trigonal SnZrSSe$_3$ [P3m1, #156], at a pressure of 1.5 GPa
functional: r2SCAN+rVV10
volume per atom: 24.2 Å³/atom

monoclinic Tl$_2$LaAcSe$_2$S$_2$ [P2/m, #10]
functional: PBEsol
volume per atom: 30.5 Å³/atom

tetragonal Zn$_2$Ca$_3$Eu [P4mm, #99]
functional: PET-OMat-S (machine-learned potential)
volume per atom: 30.9 Å³/atom

trigonal TiSi$_2$C$_3$ [P3m1, #156], -2% [0001] uniaxial strain
functional: TM
volume per atom: 11.0 Å³/atom

tetragonal LuB$_2$C$_2$ [I4/mcm, #140]
functional: PET-MAD-S 1.6 (machine-learned potential)
volume per atom: 9.8 Å³/atom
expt.: LuB2C2 (P4/mbm): volume 9.76 Å³/atom (diffraction)

orthorhombic BiMg$_4$SbAs$_2$O$_{12}$ [Amm2, #38]
functional: r2SCAN+D4
volume per atom: 12.8 Å³/atom

Ca2MgCo2 [Immm]
functional: PBEsol
volume per atom: 19.9 Å³/atom

trigonal Ga$_6$P$_5$Sb [P3m1, #156]
functional: r2SCAN
volume per atom: 21.6 Å³/atom

triclinic tungsten thiotetrachloride [P$\bar{1}$, #2], at a pressure of 1.5 GPa
functional: HSE06+D3(BJ)
volume per atom: 23.0 Å³/atom
expt.: WSCl4 (P-1) at ambient pressure: volume 26.27 Å³/atom (diffraction)

wurtzite SiGe [P6$_3$mc, #186], at a pressure of 1.5 GPa
functional: PBEsol
volume per atom: 20.8 Å³/atom

rhombohedral tricalcium silicate, +1% [0001] uniaxial strain
functional: rigid-ion Morse (force field)
volume per atom: 14.1 Å³/atom
expt.: unstrained Ca3SiO5 (R3m): volume 13.10 Å³/atom (diffraction)

hexagonal boron nitride [P$\bar{6}$m2, #187]
functional: vdW-DF-cx
volume per atom: 8.6 Å³/atom
expt.: BN (F-43m): volume 5.91 Å³/atom (diffraction)

monoclinic InAlTe$_2$ [Cm, #8]
functional: PET-OMat-S (machine-learned potential)
volume per atom: 29.3 Å³/atom

LiZnSBr [P3m1]
functional: r2SCAN
volume per atom: 21.7 Å³/atom

trigonal In$_3$BN$_2$P$_2$ [P3m1, #156]
functional: MACE-MPA-0 (machine-learned potential)
volume per atom: 17.7 Å³/atom

trigonal Pd$_2$LaBaP$_2$ [P$\bar{3}$m1, #164]
functional: r2SCAN
volume per atom: 22.8 Å³/atom

orthorhombic MgBa$_3$O$_4$ [Cmmm, #65]
functional: PBEsol+D3
volume per atom: 18.1 Å³/atom

tetragonal InKFr$_2$H$_2$F$_4$ [I4/mmm, #139]
functional: HSE06
volume per atom: 20.7 Å³/atom

hexagonal Zn$_3$Cu$_2$Ca [P6/mmm, #191]
functional: r2SCAN+SOC
volume per atom: 16.1 Å³/atom

tetragonal Sn$_3$Au$_4$ [I4/mmm, #139]
functional: BEEF-vdW
volume per atom: 23.5 Å³/atom

rhombohedral Al$_4$Cu [R$\bar{3}$m, #166]
functional: HSE06
volume per atom: 15.3 Å³/atom

tetragonal Zn$_2$Mg$_3$Se$_5$ [I$\bar{4}$m2, #119]
functional: HSE06
volume per atom: 25.0 Å³/atom

hexagonal Cu$_2$Ni$_3$La [P6/mmm, #191], under biaxial strain of +1.2% in the (0001) plane
functional: optB88-vdW
volume per atom: 15.3 Å³/atom

rhombohedral AgCsF$_6$ [R$\bar{3}$m, #166], at a pressure of 1.5 GPa
functional: r2SCAN
volume per atom: 16.9 Å³/atom